First-principles data

Calculations on TiTaCo₆ [P4/mmm, no. 123] with DFT (PBEsol) yield a volume of 11 Å³ per atom.

Calculations on B2 ruthenium monoaluminide with PW91 yield a volume of 14 Å³ per atom. When it is measured, the volume is 13.39 Å³/atom (diffraction).